bismuth manganese trioxide (BiMnO3) [R3] was studied in r²SCAN (remark: not the ground state), where its mean atomic volume equals 12.3 Å3/atom. Sr6Mn2Rh3O15 [R32] was studied in r²SCAN, where its highest spin moment of any atom equals 2.760 Bohr magnetons. Mg5Cd3S8 [P-4] (uniaxial strain ∥ [100]: +0.5%) was studied in HSE06@PBE, where its calculated minimum direct band gap equals 3.469 eV. Within SevenNet-0 (machine-learned potential), Al3As2Sb [I-4m2] (remark: without LO-TO splitting) is found to have a highest-frequency Γ mode without LO–TO splitting of 326 cm^-1. Within LDA, cubic caesium tin iodide [Pm-3m] is found to have a bulk elastic modulus of 25 GPa. AuCuCd2Si2 [F222] was studied in AM05 (remark: doubtful: it includes the strain energy of another functional's geometry), where its formation energy per atom equals 0.15 eV/atom. Within GGA-PBEsol, PbSrTi2O6 [P4/mmm] (on the lattice of BaSrTi2O6) is found to have a lowest zone-centre optic mode frequency (negative when imaginary) of -162.2 cm^-1. Within GGA-PBEsol, AgAu2Sn [Pmm2] (uniaxial strain ∥ [010]: +1.2%) is found to have a DOS near EF (about ±0.2 eV) of 0.290 states/eV per atom. Within PET-OMat-S+D3(BJ) (machine-learned potential), B4N3Sb [P-6m2] (remark: doubtful: it relaxed to a cell whose proportions differ from the given one's by over 8%) is found to have a mean atomic volume of 13.6 Å3/atom. Within GGA-PBEsol, FeMgO2 [C2/m] (remark: not the ground state; doubtful) is found to have a DOS near EF (about ±0.4 eV) of 0.589 states/eV per atom. Within PW91, BaHg2Si2S7 [Pc] (remark: doubtful: it includes the strain energy of another functional's geometry) is found to have a formation energy per atom of -0.81 eV/atom. Within PBE+D3, TlNa2AgO2 [I4mm] is found to have a mean atomic volume of 17.9 Å3/atom. Within Stillinger-Weber (force field), hexagonal zinc monosulfide (wurtzite input cell) is found to have a mean atomic volume of 19.7 Å3/atom. Experimentally, ZnS (P63mc) has a volume of 19.81 Å³/atom (diffraction). Within LDA, indium orthophosphate (InPO4) [Pnma] (uniaxial strain ∥ [010]: +2.4%) is found to have a mean atomic volume of 12.3 Å3/atom. Measurements on unstrained InPO4 (Cmcm) find a volume of 11.75 Å³/atom (diffraction). AuCuIn4 [I422] was studied in WC, where its formation energy per atom equals -0.08 eV/atom. Within r²SCAN, In4Ga2P3As3 [Cm] is found to have a shortest center-to-vertex distance in the P coordination polyhedron of 2.363 Å and a distance from P to its farthest first-shell neighbor of 2.586 Å. Pb2HgSn2Te5 [P4mm] (+1% equibiaxial strain in (001)) was studied in LDA (remark: doubtful: the k-mesh, or the interpolation on it, may be too coarse), where its DOS near EF (about ±0.2 eV) equals 0.343 states/eV per atom. silver aluminum ditelluride (AgAlTe2) [R-3m] was studied in GGA-PBEsol, where its DOS near EF (about ±0.2 eV) equals 0.366 states/eV per atom and its Fermi-surface average of vF equals 5.223 10⁵ m/s. BaAs2 [P6/mmm] was studied in TPSS, where its mean atomic volume equals 28.6 Å3/atom. Experimentally, BaAs2 (Pc) has a volume of 28.99 Å³/atom (diffraction). ZrH4 [Cmcm] was studied in r²SCAN (remark: doubtful: it includes the strain energy of another functional's geometry), where its formation energy per atom equals -0.22 eV/atom. Within RPBE, BST 50/50 (BaSrTi2O6) [Fm-3m] is found to have a mean atomic volume of 13.0 Å3/atom. Within CHGNet 0.3.0 (machine-learned potential), cubic aluminium arsenide (-0.5% equibiaxial strain in (001)) is found to have a mean atomic volume of 23.5 Å3/atom. In the lab, unstrained AlAs (F-43m) shows a volume of 22.67 Å³/atom (diffraction). anti-K2NiF4-type Ca4Sb2O (-0.8% equibiaxial strain in (001)) was studied in GLLB-SC, where its hole conductivity effective mass (directional harmonic mean) equals 0.317 m₀. A freestanding sheet of HfNbSe2Te2 was studied in WC, where its DOS near EF (about ±0.2 eV) equals 0.531 states/eV per atom. Within r²SCAN, magnesium tin nitride (MgSnN2) [P3m1] is found to have a lowest zone-centre optic mode frequency (negative when imaginary) of 134.3 cm^-1. CdCu3S4 [P3m1] was studied in LAK, where its DOS near EF (about ±0.4 eV) equals 0.671 states/eV per atom. Within PBEsol+U, rhombohedral bismuth iron oxide [R3c] (at 10 gigapascals) is found to have a highest spin moment of any atom of 4.007 Bohr magnetons. Measurements on BiFeO3 (R3c) at ambient pressure find an ordered moment of 3.75 μB (for Fe). Cd5SeTe4 [R3m] (+1.6% equibiaxial strain in (0001)) was studied in MACE-MPA-0 (machine-learned potential), where its energy difference ΔE with respect to the unstrained lattice equals 3.527 meV per atom and its mean in-plane stress σ∥ (positive = tensile) equals 0.980 GPa. HfTi3Si8 [Amm2] was studied in optB88-vdW (remark: doubtful: it includes the strain energy of another functional's geometry), where its formation energy per atom equals -0.44 eV/atom. In2AsSb [P-4m2] was studied in LDA, where its a equals 4.427 Å, its c lattice constant equals 12.45 Å, its mass density equals 5.802 g/cm3 and its average nearest-neighbor distance equals 2.691 Å. Ni5Ge3 [C2/c] (at 20 gigapascals) was studied in GGA-PBEsol, where its distance from Ge to its farthest first-shell neighbor equals 2.626 Å and its ΔV/V0 equals -8.482 %. Within r²SCAN+D3(BJ), TaTi2ReS8 [P2/m] is found to have a mass density of 5.237 g/cm3, an average nearest-neighbor distance of 2.413 Å, an a of 5.762 Å, a lattice parameter b of 3.319 Å, a c lattice constant of 12.07 Å and a conventional unit cell angle β of 98.91 °.